DFT results

With GGA-PBEsol, we obtain for MgPbSe2 (magnesium lead selenide) in R-3m, rhombohedral a bulk modulus K of 59 GPa.

Experimentally, Mo2N (I41/amd) has a volume of 11.76 Å³/atom (diffraction). With r²SCAN, we obtain for Mo2N in P42/mnm an atomic volume of 12.4 A^3/atom.

With PET-OMAD-S (machine-learned potential), we obtain for alpha-Sc (-4.5% [0001] uniaxial strain, lateral dimensions fixed) an energy difference ΔE with respect to the unstrained lattice of 13.57 meV per atom and a tension-positive uniaxial stress of -4.684 GPa.

Calculations on ferroelectric NaNO2 (+1% (010) biaxial strain, out-of-plane dimension fixed) with GLLB-SC yield a m_e* of 2.86 m₀.

With GGA-PBEsol, we obtain for the Ag-Cu-Al compound AgCu2Al in P-6m2, hexagonal (remark: without LO-TO splitting) a highest phonon wavenumber at q = 0 (without LO–TO splitting) of 281 cm^-1.

Calculations on HfTi2NbN4 in P-6m2 with r²SCAN yield a bulk modulus K of 292 GPa.

With GGA-PBEsol, we obtain for the Rh-Ag compound RhAg in P3m1, trigonal an atomic volume of 15.0 A^3/atom.

Calculations on wurtzite GaN in P63mc (-3% biaxial strain in the (0001) plane) with GGA-PBE yield an energy difference ΔE with respect to the unstrained lattice of 30.31 meV per atom and an average in-plane stress (σ_xx + σ_yy)/2 (tensile > 0) of -13.49 GPa.

With GGA-PBE, we obtain for HfSiC2 in R3m, rhombohedral ((0001)-plane biaxial strain: -2.4%) (remark: doubtful) a harmonic mean of the directional hole effective masses of 1.150 m₀.

Calculations on half-Heusler PdTiGe with optB88-vdW yield a lowest zone-center optical phonon frequency (negative if imaginary) of 196.3 cm^-1.

With GGA-PBEsol, we obtain for CdZnSe2 in P-4m2 (-2% uniaxial strain along [001]) a lattice parameter a of 4.156 angstrom, a c of 5.797 angstrom, a theoretical density of 5.567 g/cm^3, a mean NN distance of 2.496 angstrom, a shortest Zn–neighbor distance in the first coordination shell of 2.457 angstrom and a longest center-to-vertex distance in the Zn coordination polyhedron of 2.457 angstrom.

With r²SCAN, we obtain for the Nb-W-Mo compound NbWMo2 in Fm-3m, cubic a D(E) averaged from about 0.2 eV below to about 0.2 eV above E_F of 0.461 states/eV per atom, an average band velocity magnitude at E_F of 7.541 10⁵ m/s, a G_Hill of 116.6 GPa, a Hill-averaged Young's modulus of 304.6 GPa, an elastic constant C11 of 474.1 GPa and an elastic constant C12 of 154.8 GPa.